Task: estimate the r2SCAN result for Li₂PbZrF₈ (space group I-4, tetragonal).
Answer: ratio of maximum to minimum directional lattice thermal conductivity at 300 K from the Boltzmann transport equation with the r2SCAN functional 1.03, lowest directional κ_L at 300 K (r2SCAN, phonon BTE) 1.31 W/m·K, r2SCAN average phonon linewidth-to-frequency ratio at 300 K 5.1 %, highest principal lattice thermal conductivity (LTC) at 300 K from an r2SCAN phonon BTE calculation 1.36 W/m·K, phonon mean free path at 50% cumulative lattice thermal conductivity at 300 K (BTE, r2SCAN) 6.1 nm and isotopically pure average lattice thermal conductivity at 300 K (r2SCAN, BTE) 1.35 W/m·K

Task: estimate the optB86b-vdW result for LiOs₂O₂Br₄ (space group Cm, monoclinic).
Answer: average volume per atom 20 Å³/atom

Q: What does r2SCAN give for Hf₃Te₂ (space group I4/mmm, tetragonal)?
A: The ħω_p (r²SCAN) is 2.99 eV, the electrical resistivity of a square nanowire 8 nm wide at 300 K (r2SCAN) is 61.2 μΩ·cm, the phonon contribution to the resistivity at 77 K (Ziman formula, r2SCAN meta-GGA) is 13.21 μΩ·cm, the r2SCAN relative temperature coefficient of the electron-phonon resistivity, d(ln ρ)/dT, at 300 K is 0.34 % per K, the Drude momentum relaxation time at T = 300 K calculated with r²SCAN is 8.9 fs and the r2SCAN electrical resistivity anisotropy ratio (max/min) is 11.41.

Q: What does r2SCAN give for Ba₂SeO₅ (space group I4mm, tetragonal)?
A: The ρ_calc is 5.25 g cm⁻³, the energy relative to the most stable decomposition products is 28 meV atom⁻¹ and the atomisation energy per atom is 4.67 eV atom⁻¹.

Q: What does r2SCAN+D4 give for scandium(III) chloride (space group R-3, rhombohedral)?
A: The calculated energy band gap is 4.2 eV.

Q: What does HSE06 give for CsNdNb₂O₇ (space group P4/mmm, tetragonal) (remark: 4f levels left out)?
A: The calculated energy band gap is 3.0 eV.
When CsNdNb2O7 (phase not stated) is measured, the band gap is 3.64 eV (powder).

Q: What does r2SCAN give for AlSiF₇ (space group Imma, orthorhombic)?
A: The average volume per atom is 12 Å³/atom.

Q: What does HSE06 give for BaPtH₄ (space group C2/c, monoclinic)?
A: The calculated direct gap E_g^dir is 3.89 eV.

Task: estimate the PBEsol result for TcIr₄PtBe₄ (space group P4/mmm, tetragonal).
Answer: ρ_calc 15.96 g cm⁻³ and N(E_F) 0.41 per eV per atom

Q: What does r2SCAN give for TiRuP2 (space group P-6m2)?
A: The calculated energy band gap is 0.0 eV.

Task: estimate the r2SCAN+rVV10 result for In₂MoS₂ (space group P-6m2, hexagonal) (wavelength: 633, thickness: 10).
Answer: lowest of the three principal plasma energies 0.48 eV, principal plasma energy ratio ħω_p,mid/ħω_p,max 1, reflectance R at λ = 633 nm 63 %, localised surface plasmon Q factor (−ε_1/ε_2) for 633 nm light 0.74, color coordinate L* 79 and redness (a*) 6

Q: What does r2SCAN+rVV10 give for RbICl2 (space group Pnma)?
A: The formation energy from the elements is -1.3 eV atom⁻¹.
As measured, it has a formation enthalpy of -491.3 kJ/mol (powder, reaction calorimetry with aqueous silver nitrate).

Task: estimate the r2SCAN+rVV10 result for RbSrI3 (space group R-3).
Answer: calculated direct gap E_g^dir 4.61 eV

Q: What does r2SCAN+rVV10 give for NaTl2AlF6 (space group Fm-3m)?
A: The average volume per atom is 14 Å³/atom.

Q: What does r2SCAN give for V₂MoRh₉ (space group R3m, rhombohedral)?
A: The magnetic moment is 0.0 Bohr magnetons per atom.

Task: estimate the the Wannier-Mott model (on r2SCAN's masses and permittivity) result for stannous oxide (space group P2₁/c, monoclinic).
Answer: excitonic binding energy E_B from the Mott–Wannier model 0.086 eV and effective Bohr radius of the Mott-Wannier exciton 12.8 Å

Q: What does HSE06 give for 2H-MoSeS (space group P63mc)?
A: The calculated energy band gap is 1.5 eV.
Experiment gives MoSeS (P3m1) an optical gap of 1.78 eV (film, 1 layer, 0 K, photoluminescence of the neutral exciton).

Task: estimate the r2SCAN+rVV10, from the optical spectrum result for Lu₂ScSe₄ (space group Cmmm, orthorhombic).
Answer: free-carrier plasma frequency ω_p 3.62 eV

Q: What does r2SCAN give for InTa2S4 (space group Imm2)?
A: The formation energy from the elements is -1.1 eV atom⁻¹.

Task: estimate the HSE06 result for K₄ZnBeO₄ (space group I222, orthorhombic).
Answer: calculated direct gap E_g^dir 4.49 eV

Task: estimate the Boltzmann equation in PET-MAD (on a structure that the potential relaxed and DFT didn't) result for FeTeS (space group P2₁3, cubic) (temperature: 300, grain: 50).
Answer: direction-averaged lattice thermal conductivity at 300 K from the phonon BTE with a machine-learning interatomic potential 10.30 W/m·K, largest principal value of the lattice thermal conductivity tensor at 300 K (machine learning interatomic potential, phonon BTE) 10.30 W/m·K, smallest principal value of the MLIP-based BTE lattice thermal conductivity tensor at 300 K 10.3 W/m·K, MLIP-based Boltzmann-transport lattice thermal conductivity anisotropy (highest/lowest direction) at 300 K 1.00, mean phonon thermal conductivity κ_ph at 300 K for isotopically pure material (Boltzmann transport, machine-learned force field) 10.60 W/m·K and avg. phonon linewidth/frequency (300 K, BTE, ML potential) 0.5 %

Q: What does r2SCAN give for Nd₈Ti₈O₁₉Se₉ (space group P4/mmm, tetragonal)?
A: The average volume per atom is 17 Å³/atom.

Task: estimate the PBEsol result for trinickel nitride (space group R-3c, rhombohedral).
Answer: intrinsic (phonon-limited) resistivity along the easy transport direction at 300 K 21.42 μΩ·cm, electrical resistivity anisotropy ratio (max/min) 1.43, phonon contribution to the electrical resistivity at 77 K (Ziman formula) 3.46 μΩ·cm, phonon-limited temperature coefficient of resistivity α (300 K) 0.39 % per K, Drude scattering time τ at 300 K 19.1 fs and Drude plasma frequency ω_p from PBEsol 3.09 eV

Q: What does r2SCAN+rVV10 give for BaCaCl₈ (space group C2/m, monoclinic)?
A: The energy relative to the most stable decomposition products is 63 meV atom⁻¹.